Calculated properties

| crystal | symmetry | system | method | result | expt. |
|---|---|---|---|---|---|
| SnGe2SeTe2 | P3m1 | Sb substituting for Ge (3-fold site), 1 in 8 | r²SCAN | lattice constant a 4.220 Å; lattice constant c 11.17 Å; mean distance from the doped site to its 3 nearest neighbours 2.940 Å; change in volume per atom 1.824 % | - |
| ordered Hf0.6Zr0.4C | R-3m | - | PBEsol | lattice constant a 3.275 Å; lattice constant c 40.11 Å | - |
| ordered CdS0.5Te0.5 | P3m1 | Sb_S center, (0001) biaxial strain ε_∥ = +3% (ordered-cell indexing), 25% Sb | PBEsol | lattice constant a 4.477 Å; lattice constant c 7.066 Å; mean distance from the doped site to its 4 nearest neighbours 2.772 Å; change in volume per atom 1.514 % | - |
| La4BiSb3 | Pm-3m | - | r²SCAN | lattice constant a 6.586 Å | - |
| HfTaN2 | P-6m2 | - | PBEsol | lattice constant a 3.017 Å; lattice constant c 5.508 Å; density 14.82 g/cm³; mean distance to the nearest neighbour 2.207 Å; shortest distance between two atoms 2.193 Å | - |
| In5AlP6 | P-4m2 | Ga substituting for Al, 1 in 4 | PBEsol | lattice constant a 4.108 Å; lattice constant c 17.41 Å; mean distance from the doped site to its 4 nearest neighbours 2.406 Å; change in volume per atom -0.007 % | - |
| VSi | Amm2 | - | PBE | lattice constant a 3.884 Å; lattice constant b 2.985 Å; lattice constant c 4.552 Å; density 4.972 g/cm³; mean distance to the nearest neighbour 2.531 Å; shortest distance between two atoms 2.531 Å | - |
| WSSe | P-6m2 | Bi_Se center (site 2 of 2), on 1 of 16 sublattice sites | PBE+D3(BJ) | lattice constant a 3.215 Å; lattice constant c 25.22 Å; mean distance from the doped site to its 3 nearest neighbours 2.869 Å; change in volume per atom 1.186 % | - |
| Ta2O5 | Cmmm | - | PBEsol | lattice constant a 3.845 Å; lattice constant b 13.01 Å; lattice constant c 3.863 Å | - |
| TaPtSe4 | P-3m1 | - | rev-vdW-DF2 | lattice constant a 3.614 Å; lattice constant c 11.76 Å | - |
| Sb2Se2Te | R3m | Bi_Te center, doped with 25% bismuth and biaxially strained by +2% in the (0001) plane | PBE+D3(BJ) | lattice constant a 4.189 Å; lattice constant c 27.81 Å; mean distance from the doped site to its 3 nearest neighbours 3.026 Å; change in volume per atom -0.641 % | - |
| Li2Ga2AlGe | P1 | Zn_Ga center (site 3 of 4), on 1 of 8 sublattice sites | PBEsol | lattice constant a 4.222 Å; lattice constant b 7.424 Å; lattice constant c 7.863 Å; mean distance from the doped site to its 7 nearest neighbours 2.615 Å; change in volume per atom -0.707 % | - |
| AgO4I | I-42m | Se_I center, on 1 of 4 sublattice sites | r²SCAN+D3(BJ) | lattice constant a 5.059 Å; change in volume per atom -3.945 % | - |
| PdZnAl6 | Pmmm | Au substituting for Pd, 16.7% Au | PBEsol | lattice constant a 2.833 Å; lattice constant b 5.664 Å; lattice constant c 7.719 Å; mean distance from the doped site to its 12 nearest neighbours 2.770 Å; change in volume per atom 0.464 % | - |
| LaCuSi | P63/mmc | - | PBEsol | lattice constant a 4.193 Å; lattice constant c 8.165 Å | a = 4.265, c = 8.154 Å (diffraction) |
| CaPtSi3 | I4mm | - | r²SCAN | lattice constant a 4.225 Å; lattice constant c 9.853 Å | a = 4.199, c = 9.811 Å (tetragonal, noncentrosymmetric CeRhSi3 type, 100 K, synchrotron powder XRD) |